Calculated properties

Q: What does DFT (PBE) give for Cl incorporated on the S sublattice (ClS) (next to 3 Sn) in ZrSn3S8 (R-3m, #166) (substitution level 1/32) (remark: doubtful)?
A: The net spin magnetisation per cell is 0.077 Bohr magnetons and the maximum site-projected spin moment is 0.007 Bohr magnetons.

Q: What does DFT-LDA give for ordered Cd0.25Hg0.25Zn0.5S (Pm, #6)?
A: The hole eff. mass (directional harmonic avg.) is 0.228 m₀.

When SiO2 (amorphous) is measured, the ionisation energy is 9.4 eV.
Task: estimate the HSE06@PBE result for the (0001) surface plane of α-quartz SiO2 (7.4 Å slab).
Answer: ionization potential (IP) 9.82 eV

Task: estimate the DFT (PBE) result for S incorporated on the N sublattice (SN) in Ti2InN MAX phase (substitution level 1/8).
Answer: N(E) within ~0.4 eV of EF 0.536 states/eV per atom

Task: estimate the HSE06@PBE result for an ultrathin sheet of InSe (R3m, #160) (N = 3 layers).
Answer: ionization potential (IP) 5.81 eV

Task: estimate the DFT (PBEsol) result for Mg2ZrO4 (I-42d, #122).
Answer: hole eff. mass (directional harmonic avg.) 1.631 m₀, G_VRH 27.28 GPa, polycrystalline Young's modulus (Hill) 72.74 GPa, elastic stiffness c11 88.69 GPa, elastic stiffness c12 55.79 GPa and elastic stiffness c13 68.72 GPa

Task: estimate the PW91 result for the (100) surface plane of Ti2CSi (Pmn21, #31) (8.9 Å slab) (remark: doubtful: it includes the strain energy of another functional's geometry).
Answer: surface energy γ 1.91 J m-2

Q: What does optB88-vdW give for ordered W0.5Mo0.5Se0.25S0.25Te1.5 (Cm, #8) (remark: doubtful: the gap is so narrow that the bands may be inverted)?
A: The electron effective mass m* is 0.70 m₀.

Q: What does r2SCAN meta-GGA give for a neutral H interstitial in C16 Zr2Ni (I4/mcm) (24-atom cell)?
A: The N(E) within ~0.4 eV of EF is 1.004 states/eV per atom.

Task: estimate the PET-OMAD-S+D3(BJ) (machine-learned potential) result for Se5S4 (P1, #1).
Answer: heat of formation -0.04 eV per atom

Q: What does HSE06@PBE give for an ultrathin sheet of InTeI (P21/c, #14) (N = 2 layers)?
A: The ionization potential (IP) is 6.23 eV.

Task: estimate the MACE-MPA-0 (machine-learned potential) result for ordered HfSn0.5Si0.5O4 (P-1, #2).
Answer: volume 10.5 Å3/atom

Q: What does DFT (PBE) give for GdTl3 (Pm-3m, #221) (remark: doubtful)?
A: The N(E) within ~0.2 eV of EF is 0.788 states/eV per atom and the spin polarization near EF is -42.36 %.

Task: estimate the DFT (PBE) result for the (010) surface plane of TiNbGe4 (Amm2, #38) (5.6 Å slab).
Answer: surface energy γ 1.44 J m-2

Q: What does MS2 give for the (110) surface plane of monoclinic NaOH (9.4 Å slab)?
A: The electron affinity χ is 1.22 eV.

Q: What does PET-OMat-S (machine-learned potential) give for TlVO3 (R-3, #148)?
A: The elastic stiffness c44 is 3.12 GPa and the max. Γ phonon freq. (computed cell) is 923.5 1/cm.

Task: estimate the vdW-DF-cx result for SnPtS4 (P2/m).
Answer: hole eff. mass (directional harmonic avg.) 0.438 m₀

Q: What does DFT (PBE) give for B incorporated on the C sublattice (BC) (site 3 of 6) in ZrNb3Si2C6 (P3m1, #156) (substitution level 1/18)?
A: The energy of substitution is 0.86 eV.

Experimentally, Cd0.5Zn0.5Se (alloy, F-43m) has a band gap of 2.1 eV (experimental value quoted from Adachi's 2009 compilation).
Q: What does DFT (PBE) give for ordered Cd0.5Zn0.5Se (R3m, #160)?
A: The calculated band gap is 0.74 eV.

Task: estimate the SCAN result for Cd2Sn4S3Se3 (P2/m) (remark: doubtful: it includes the strain energy of another functional's geometry).
Answer: heat of formation -0.43 eV per atom

Q: What does DFT-LDA give for the (100) surface plane of Li3PS4 (I-42m, #121) (8.4 Å slab)?
A: The electron affinity χ is 3.79 eV.

Q: What does DFT (PBE) give for P incorporated on the N sublattice (PN) (next to 4 Hf and 2 Zr) in ordered Hf0.5Zr0.5N (P-1, #2) (substitution level 1/16)?
A: The N(E) within ~0.4 eV of EF is 0.329 states/eV per atom.

Task: estimate the DFT (PBE) result for a neutral Co vacancy defect (VCo) in Ta4Co2N (Fd-3m, #227) (relative to the pure elements, supercell of 28 atoms).
Answer: ΔEf 1.45 eV

Q: What does r2SCAN meta-GGA give for P incorporated on the O sublattice (PO) (next to 4 Mg and 2 Zn) in Mg6CrZnO8 (P4/mmm, #123) (substitution level 1/16)?
A: The N(E) within ~0.4 eV of EF is 0.035 states/eV per atom, the spin polarization near EF is 99.75 %, the net spin magnetisation per cell is 7 Bohr magnetons and the maximum site-projected spin moment is 2.801 Bohr magnetons.